Simulation summary

Calculations on B2Al5P7 [R3m] (at 4 GPa) with DFT (PBEsol) yield an electron effective mass of 0.36 m₀. Calculations on AgAu7CuSn2 [Cm] with DFT (PBEsol) yield a density of electronic states g(E) within roughly 0.4 eV on either side of the Fermi level of 0.319 states/eV per atom. With rVV10, we obtain for SiBr4 (silicon(IV) bromide) [C2/c] (at 8 GPa) an electron effective mass of 1.07 m₀. As measured, C4H8CuN2O4 (P21/c) has a = 9.427 Å (single crystal, 298 K, single-crystal X-ray diffraction, on the paper's own axes). Calculations on C4H8CuN2O4 [P21/c] with HSE06+D3 yield an a-axis length of 9.395 Å, a b lattice parameter of 5.077 Å, a unit-cell edge length c of 14.07 Å, a density of 2.238 g/cm3, a mean nearest-neighbor separation of 1.164 Å and a conventional-cell β of 110.6 °. With DFT-LDA, we obtain for Sc6NiZn5 [Immm] a density of electronic states g(E) within roughly 0.4 eV on either side of the Fermi level of 0.831 states/eV per atom. Calculations on Mo2SnSe6 [Cm] with rev-vdW-DF2 yield a density of electronic states g(E) within roughly 0.2 eV on either side of the Fermi level of 0.331 states/eV per atom. Calculations on Sn4SSe3 [C2/m] (-2.4% uniaxial strain along [001], other dimensions held) with DFT (r2SCAN) yield a mean nearest-neighbor separation of 2.918 Å, a distance from tin to the closest atom in its first coordination shell of 2.891 Å and a d_max from Sn to its first coordination shell of 2.994 Å. Calculations on AlMnNi2C [P4/mmm] with DFT (r2SCAN) yield a density of 6.401 g/cm3, a mean nearest-neighbor separation of 2.055 Å, an a-axis length of 3.791 Å, a unit-cell edge length c of 3.814 Å and an average Mn-site bond length (2 nearest neighbors) of 1.907 Å. Calculations on CoAu2SnIn [P3m1] with MACE-MPA-0 (machine-learned potential) yield a ΔE_f of 0.00 eV atom⁻¹. Calculations on MnB2GeO6 [R-3] (spins ferromagnetic) with DFT (PBEsol) yield an incompressibility of 163 GPa. Experimentally, NaFeF3 (Pnma) has an ordered moment of 4.246 μB (for Fe, 2 K, neutron powder diffraction). Calculations on NaFeF3 [Cmcm] with WC yield a density of electronic states g(E) within roughly 0.2 eV on either side of the Fermi level of 0.625 states/eV per atom, a spin polarization P close to the Fermi level of -100 % and a largest atomic spin magnetic moment of 3.392 Bohr magnetons. Calculations on BaSrAl2F10 [Imm2] with DFT (r2SCAN) yield an electron effective mass of 0.56 m₀.